DFT results

1. manganese monosulfide (R$\bar{3}$m, rhombohedral), Sb replacing S, 1 in every 14 substituted: LDA (remark: doubtful: the moment doesn't fit the electron count, so bands are partly filled on this k-mesh) net magnetic moment of the simulation cell (spin only) 0.687 μB, max. atomic spin moment m$_{s}$ 3.726 μB
2. WMo$_{3}$S$_{3}$Se$_{5}$ (P3m1, trigonal): HSE06@PBE calculated largest gap near E$_{F}$ 0.832 eV, calculated occupied-unoccupied gap 0.832 eV
3. Ni$_{6}$In$_{2}$BiSb (Pmm2, orthorhombic): LDA (remark: doubtful: it includes the strain energy of another functional's geometry) formation energy from the elements 0.03 eV/atom
4. TiTaAl$_{6}$ (Cmmm, orthorhombic), neutral Ti-on-Al antisite (site 3 of 3), in-plane biaxial strain of +1.5%, (001)-oriented ({110} in the tetragonal setting), supercell size 32 atoms, elemental reference states: LDA defect formation energy 0.41 eV
5. Ga$_{3}$AlN$_{3}$P(010) surface (Cm, monoclinic), film thickness 5.0 Å: r2SCAN+rVV10 electron affinity 3.86 eV
6. calcium molybdenum oxide(001) surface (I4$_{1}$/a, tetragonal), film thickness 8.3 Å: r2SCAN calculated E$_{g}$^dir 3.783 eV [experiment: bulk CaMoO4 (tetragonal scheelite, I41/a): band gap 4.5 eV (single crystal, optical absorption)]
7. CdZnO$_{2}$ (P$\bar{4}$m2, tetragonal), neutral interstitial Cu atom, 32-atom supercell, referenced to the pure elements: SevenNet-l3i5 (machine-learned potential) defect formation energy 1.59 eV
8. InGa2SbAs2 (P3m1), Cd substituting for Ga (next to 1 As and 3 Sb), 12.5% Cd: revTPSS density of states N(E) averaged over approximately E$_{F}$ ± 0.4 eV 0.117 states/eV per atom